monoclinic Na₃AuIn₃O₈ (C2/m)
functional: r2SCAN shifted to the HSE06 gap
refractive index (589 nm, 29° from c): 2.06
refractive index at 589 nm for light polarized at 31° to b: 2.32
refractive index at 589 nm in a direction 23° from the a axis: 3.22

cubic ordered Nb₃Ga₀.₅Al₀.₅ (Pm3̄)
functional: DFT-r2SCAN
interband imaginary permittivity ε″ at 3 eV: 23
interband imaginary permittivity ε″ at 5 eV: 10

monoclinic MgMnTe₄ (P2₁/c)
functional: r2SCAN+rVV10
maximum integrated spin magnetization within an atomic sphere: 4.40 Bohr magnetons
average spin splitting within 1 eV below the valence band maximum: 0.051 eV
average spin splitting in the lowest 1 eV of unoccupied states: 0.075 eV
min E(other magnetic orders) − min E(altermagnetic orders): 0.3 meV per magnetic atom

tetragonal FrTl₂Cl₃ (I4/mmm)
functional: r2SCAN+rVV10
number of electrons in occupied 6s states per Tl atom: 1.9
VBM-referenced center of mass of the occupied Tl 6s partial DOS: -3.39 eV
number of electrons in occupied 6p states per Tl atom: 0.7
number of electrons in occupied 3p states per Cl atom: 5.6
VBM-referenced center of mass of the occupied Cl 3p partial DOS: -1.52 eV

orthorhombic Th₃VN₆ (Cmc2₁)
functional: DFT-r2SCAN
density of states at the Fermi energy including spin-orbit interaction: 0.38 per eV per atom

rhombohedral KU₂(PO₄)₃ (R3̄c)
functional: r2SCAN+U
opposite-spin valence band edge below the VBM: 2.09 eV
opposite-spin conduction band edge above the CBM: 0.83 eV

orthorhombic LaMnSi₂ (Cmcm)
functional: DFT-r2SCAN
number of electrons in occupied 3p states per Si atom: 3.0
barycentre of the filled part of the Si 3p band referenced to the Fermi energy: -3.37 eV

triclinic Hg₂TcF₆ (P1̄)
functional: r2SCAN shifted to the HSE06 gap
direct absorption onset at α = 1 μm⁻¹: 3.23 eV
calculated offset of the absorption onset above the band gap: 0.34 eV
direct absorption onset at α = 10 μm⁻¹: 3.93 eV
optical absorption coefficient for vertical transitions at a wavelength of 589 nm: 0.00 per μm
limiting efficiency of a 0.5-micrometre-thick solar cell based on the direct absorption spectrum: 2.3 %

Nd3UO6Cl3 (P63/m)
functional: DFT-HSE06
remark: 4f levels left out
calculated min. direct gap: 3.00 eV
calculated E_gap with SO coupling: 2.73 eV
calculated smallest same-k valence-to-conduction gap with SOC: 2.73 eV

tetragonal YZnAsO (P4/nmm)
functional: GW (G0W0@r2SCAN)
calculated min. direct gap: 2.09 eV
quasiparticle residue at the top of the valence band: 0.78
QP renormalization factor Z_CBM: 0.80
calculated E_gap with SO coupling: 2.00 eV
calculated smallest same-k valence-to-conduction gap with SOC: 2.00 eV
lab value: band gap = 1.9 eV (optical)

tetragonal YPt₂ZnAl (I4̄m2)
functional: DFT-r2SCAN
interband imaginary permittivity ε″ at 3 eV: 9.8
interband imaginary permittivity ε″ at 5 eV: 6.1

tetragonal VFeIr₆ (P4/mmm)
functional: DFT-r2SCAN
number of electrons in occupied 3d states per V atom: 3.8
barycentre of the filled part of the V 3d band referenced to the Fermi energy: -2.64 eV
number of electrons in occupied 3d states per Fe atom: 6.4
barycentre of the filled part of the Fe 3d band referenced to the Fermi energy: -3.66 eV
number of electrons in occupied 5d states per Ir atom: 7.9
barycentre of the filled part of the Ir 5d band referenced to the Fermi energy: -3.61 eV

monoclinic Fe₂RhPt₆ (C2/m)
functional: DFT-r2SCAN
μ0M: 0.87 T
spin polarization P at the Fermi energy: -31 %

FePtAu2 (P4mm)
functional: DFT-r2SCAN
average volume of iron atoms by Bader partitioning: 10.2 Å3
average volume of platinum atoms by Bader partitioning: 17.5 Å3
average volume of gold atoms by Bader partitioning: 17.7 Å3

tetragonal Fe₃Al₄ (I4/mmm)
functional: DFT-r2SCAN
net magnetization: 0.6 μB per atom

orthorhombic Hf₂ZrZnN (Cmcm)
functional: DFT-r2SCAN
avg. Bader charge (Hf): 1.23 e
avg. Bader charge (Zr): 1.19 e
avg. Bader charge (Zn): -1.64 e
avg. Bader charge (N): -2.01 e

rhombohedral ordered Zr₀.₇₅Ti₀.₂₅S₂ (R3̄m)
functional: r2SCAN+rVV10
minimum titanium–sulfur bond distance d_min: 2.46 angstrom
minimum zirconium–sulfur bond distance d_min: 2.55 angstrom

monoclinic Bi₃SbS₆ (P2₁/m)
functional: DFT-HSE06
calculated min. direct gap: 1.63 eV
calculated E_gap with SO coupling: 1.20 eV
calculated smallest same-k valence-to-conduction gap with SOC: 1.28 eV

orthorhombic Ta₃Mo₅ (Immm)
functional: DFT-r2SCAN
density of states at the Fermi energy including spin-orbit interaction: 0.46 per eV per atom

cubic Cr₄RuIr (F4̄3m)
functional: DFT-r2SCAN
elastic constant C11: 460 GPa
elastic constant C12: 221 GPa
elastic constant C44: 171 GPa

tetragonal Ba₂HoUO₆ (I4/m)
functional: r2SCAN+U shifted to the HSE06 gap
remark: 4f levels left out
direct absorption onset at α = 1 μm⁻¹: 5.52 eV
calculated offset of the absorption onset above the band gap: 1.50 eV
direct absorption onset at α = 10 μm⁻¹: 5.71 eV
optical absorption coefficient for vertical transitions at a wavelength of 589 nm: 0.00 per μm
limiting efficiency of a 0.5-micrometre-thick solar cell based on the direct absorption spectrum: 0.0 %

tetragonal Ti₂NbAu (P4/mmm)
functional: DFT-r2SCAN
reflectance at a wavelength of 450 nm: 52 %
reflectance at a wavelength of 550 nm: 55 %
reflectance at a wavelength of 633 nm: 60 %
reflectance at a wavelength of 650 nm: 61 %

tetragonal ZnInGa₃ (I4mm)
functional: DFT-r2SCAN
abs. cross section per particle volume (small sphere in water, 400–700 nm): 4.7 μm²/μm³
abs. cross section per particle volume (small sphere in water, 700–1350 nm): 1.8 μm²/μm³

orthorhombic Mg₇SiN₆ (Ibam)
functional: DFT-r2SCAN
average volume of magnesium atoms by Bader partitioning: 5.3 Å3
average volume of silicon atoms by Bader partitioning: 3.2 Å3
average volume of nitrogen atoms by Bader partitioning: 19.7 Å3